Calculated properties

At the r2SCAN+rVV10 level, InTe (indium(II) telluride) in R3̄m shows a bulk modulus of 23 GPa. In the lab, InTe (I4/mcm) shows a bulk modulus of 28.7 GPa (high-pressure diffraction).
At the DFT (r2SCAN) level, Y₇Li₃Ge₂S₈ in P1̄ shows a bulk modulus of 62 GPa.
According to DFT (r2SCAN), NiGa2 in Pmm2 has a bulk modulus of 123 GPa.
At the DFT (r2SCAN) level, NiTe₂ (nickel ditelluride) in Pa3̄ shows a bulk modulus of 50 GPa. Experimentally, NiTe2 (P-3m1) has a bulk modulus of 53.3 GPa (synchrotron powder XRD at room temperature).
According to DFT (r2SCAN), AlVO4 in P-1 has a bulk modulus of 122 GPa.
According to DFT (r2SCAN), SnLuF₇ in P2₁/c has a bulk modulus of 58 GPa.
According to DFT (r2SCAN), Hf₂Sc₂MnN₅ in C2/m has a bulk modulus of 217 GPa.
According to r2SCAN+rVV10, Al₅Cd₂LiTe₁₀ in P1 has a bulk modulus of 32 GPa.
According to r2SCAN+U, CoNi₁₆Si₇O₃₂ in Cm has a bulk modulus of 160 GPa.
At the r2SCAN+rVV10 level, GaIn₃Zn₄As₄Te₄ in Cm shows a bulk modulus of 57 GPa.
At the r2SCAN+rVV10 level, ordered SnSe₀.₇₅S₁.₂₅ in Cm shows a bulk modulus of 45 GPa.
According to DFT (r2SCAN), BiRb₃S₃ in P2₁3 has a bulk modulus of 15 GPa.
At the r2SCAN+rVV10 level, TlHo₃As₄O₁₆ in Pmmn shows a bulk modulus of 147 GPa.
According to DFT (r2SCAN), Ni3InC in P63/mmc has a bulk modulus of 159 GPa.
According to DFT (r2SCAN), NiFeTa₂Ge₂ in I4̄2d has a bulk modulus of 199 GPa.
According to r2SCAN+rVV10, Be₄MgTeSe₄ in Cc has a bulk modulus of 69 GPa.
At the r2SCAN+rVV10 level, SnGeClF₃ in P2₁3 shows a bulk modulus of 25 GPa.
At the DFT (r2SCAN) level, Sc₃C₂Br in P3̄m1 shows a bulk modulus of 106 GPa.
At the DFT (r2SCAN) level, Bi₁₈In₅Zr₃₀O in P3̄1m shows a bulk modulus of 100 GPa.
According to DFT (r2SCAN), Sn3WO6 in R-3m has a bulk modulus of 17 GPa.
At the r2SCAN+U level, Ca₈Ni₁₅AlO₄₀ in Pm shows a bulk modulus of 100 GPa.
At the DFT (r2SCAN) level, Ti₃CN in P3₁12 shows a bulk modulus of 196 GPa.
At the DFT (r2SCAN) level, Ni5AlSi in P4/mmm shows a bulk modulus of 196 GPa.
At the DFT (r2SCAN) level, GaCsPo₂ in I4/mcm shows a bulk modulus of 16 GPa.